Simulation summary

crystal, symmetry, case, functional, remark, VBM depth below vacuum [eV], lab value
In2GaAl2P5, "R3m, no. 160", "(11-20) slab, 6.0 Å film", HSE06+D3(BJ), -, 5.92, -
BiS2, C2/m, "(001) surface, 22.0 Å film", LDA, -, 4.98, -
perovskite NaSbO3, "Pnma, no. 62", "(100) slab, 5.5 Å film", HSE06@PBE, -, 7.42, -
MgTiO3, -, "point defect N_O in a sheet, 1 in 18", HSE, doubtful, 5.48, -
GaAlN2, "P3m1, no. 156", "(11-20) slab, 6.3 Å film", HSE06@PBE, -, 6.74, -
monoclinic As2Te3, -, "(100) slab, 13.9 Å film", GGA-PBEsol, -, 4.86, -
Al5P2As3, "R3m, no. 160", "(11-20) slab, 6.0 Å film", AM05, -, 5.25, -
baddeleyite-type TiO2, -, "(010) slab, 9.7 Å film", GGA-PBEsol, -, 4.17, "TiO2 (anatase, I41/amd): ionisation energy = 7.3 eV (valence band maximum relative to vacuum)"
Ge2SSe, "Pmc2_1, no. 26", "nanosheet, 2 layers", LDA, doubtful, 4.81, "Ge2SSe (alloy, Pnma): ionisation energy = 5.6 eV (XPS)"
beta-SnTe, -, "(001) slab, 12.6 Å film", GGA-PBE, -, 3.94, -
GeCr2SiTe6, "R3, no. 146", "nanosheet, 1 layer", PBE+D3(BJ), -, 4.82, -
SnSb2S2Te2, R3m, "sheet, 2 layers", rev-vdW-DF2, doubtful, 5.29, -
Mo2SeTe3, "Pmn2_1, no. 31", "nanosheet, 1 layer", rev-vdW-DF2, doubtful, 4.99, -
rock-salt SrS, -, "(110) slab, 16.9 Å film", GGA-PBE, -, 4.14, -
PtS2, "P-3m1, no. 164", "nanosheet, 2 layers", LDA, -, 5.70, -
ScHO2, "Cmc2_1, no. 36", "nanosheet, 2 layers", rev-vdW-DF2, -, 5.47, -